Benchmark for Cs2ZnBr4 (Pnma)

Volume. Calculations give 37.62 Å³/atom with HSEsol, 38.34 Å³/atom with PET-MAD-S 1.6 (machine-learned potential), 36.75 Å³/atom with r2SCAN+rVV10, 41.28 Å³/atom with PBE and 38.59 Å³/atom with r2SCAN. Experiment gives 38.24 Å³/atom (diffraction).